Computed values

PBE gives cubic Laves phase ScNi2 a volume of 13.8 Å^3/atom. Experiment gives ScNi2 (Fd-3m) a volume of 13.84 Å³/atom (diffraction). r2SCAN gives NaLiBeF4 in Pnma a static dielectric constant of 5.7. HSE06 predicts that Mg2Ti3B2O4 in R-3m has an E_form of -2.22 eV/atom. the Wannier-Mott model (on r2SCAN's masses and permittivity) gives Zn2PI in P-4m2 a Wannier-Mott exciton radius of 31.2 Å and a Wannier-Mott exciton binding energy of 0.034 eV.